Computed values

Hf1 O1 V2 [No. 65]
functional: DFT-HSE06
remark: doubtful: it relaxed to a cell whose proportions differ from the given one's by over 8%
average volume per atom: 13.1 Å³ per atom

H2 Pt1 Sr1 [No. 166]
functional: PET-MAD-S 1.6 (machine-learned potential)
average volume per atom: 16.3 Å³ per atom

Al1 Ga3 In2 P6 [No. 156]
functional: DFT-PBEsol
average volume per atom: 21.9 Å³ per atom

RbKH2 [R3m]
functional: DFT-r2SCAN
average volume per atom: 24.5 Å³ per atom

Mo1 Pd1 Zr2 [No. 123]
functional: DFT-PBEsol
average volume per atom: 18.0 Å³ per atom

ScGaAl2N4 [Pm]
functional: DFT-r2SCAN
average volume per atom: 11.6 Å³ per atom

Al2 N7 Sc2 Y3 [No. 166]
functional: PET-MAD-S 1.6 (machine-learned potential)
average volume per atom: 11.8 Å³ per atom

gamma-P$_{3}$N$_{5}$
functional: DFT-r2SCAN
average volume per atom: 9.3 Å³ per atom
lab value: volume = 9.25 Å³/atom (diffraction)

Ta$_{2}$AlC MAX phase [No. 194], biaxial ε$_{∥}$ = +2.4%, (10-10) plane
functional: DFT-r2SCAN
average volume per atom: 14.7 Å³ per atom

Pt2AgCu3 [P4/mmm]
functional: DFT-r2SCAN
average volume per atom: 13.7 Å³ per atom

Bi1 Nb1 Os1 [No. 216]
functional: DFT-r2SCAN
average volume per atom: 21.0 Å³ per atom

GaAl3PAs3 [Pmm2]
functional: SevenNet-l3i5+D3(BJ) (machine-learned potential)
average volume per atom: 22.1 Å³ per atom

Sc2ZnGeN4 [I-4]
functional: MACE-MPA-0 (machine-learned potential)
average volume per atom: 13.2 Å³ per atom

Al1 Mo1 Ni1 [No. 74]
functional: SOGGA
average volume per atom: 12.8 Å³ per atom

ordered InP$_{0.5}$Sb$_{0.5}$ [No. 26]
functional: PET-OMat-S (machine-learned potential)
average volume per atom: 31.2 Å³ per atom

C3 Ca3 Se1 [No. 187]
functional: optB88-vdW
average volume per atom: 19.0 Å³ per atom

Ag1 Ga2 Zr1 [No. 123], at p = 4.5 GPa
functional: DFT-HSE06
average volume per atom: 17.0 Å³ per atom

Mg1 Mo1 Se4 [No. 13]
functional: DFT-r2SCAN
average volume per atom: 23.6 Å³ per atom

As2 Ba1 Hf1 O8 [No. 147]
functional: SevenNet-0 (machine-learned potential)
average volume per atom: 16.3 Å³ per atom

C2 Nb2 Zr1 [No. 71]
functional: PET-MAD-S 1.6 (machine-learned potential)
average volume per atom: 14.1 Å³ per atom

Ba1 Hf1 O5 Si1 [No. 15]
functional: OFR2
average volume per atom: 14.0 Å³ per atom

Al2 As6 Ga5 Sb1 [No. 160], +3% uniaxial strain parallel to [11-20]
functional: GFN1-xTB (tight binding)
average volume per atom: 24.3 Å³ per atom

ordered Ga$_{0.75}$Al$_{0.25}$As$_{0.25}$Sb$_{0.75}$ [No. 156], -3% uniaxial strain parallel to [11-20]
functional: DFT-r2SCAN
average volume per atom: 27.0 Å³ per atom

As4 Pd1 Sr3 [No. 71], biaxial ε$_{∥}$ = +2.4%, (001) plane
functional: r2SCAN+rVV10
average volume per atom: 27.6 Å³ per atom